Benchmark for Na3Ag3W2O6F6 (R-3)

Volume. In the lab it is 13.63 Å³/atom (diffraction). Calculations give 13.49 Å³/atom with r²SCAN and 13.18 Å³/atom with r²SCAN+rVV10.